First-principles data

formula  space group  theory  result  experimental value
TiO2  Fd-3m  rigid-ion Morse (force field)  shear modulus (VRH average) 25.01 GPa; Young's modulus (Voigt–Reuss–Hill average) 68.81 GPa  TiO2 (rutile, P42/mnm): Young's modulus 282 GPa (polycrystal, 298 K); TiO2 (tetragonal): shear modulus 113 GPa (polycrystal, 293 K)
β-germanium nitride  -  SevenNet-l3i5 (machine-learned potential)  shear modulus (VRH average) 72.77 GPa; Young's modulus (Voigt–Reuss–Hill average) 190.5 GPa; elastic stiffness constant C11 262.4 GPa; elastic stiffness constant C12 136.5 GPa; elastic stiffness constant C13 85.36 GPa; elastic stiffness constant C33 359.3 GPa  Ge3N4 (Fd-3m): shear modulus 188 GPa (laser ultrasonics)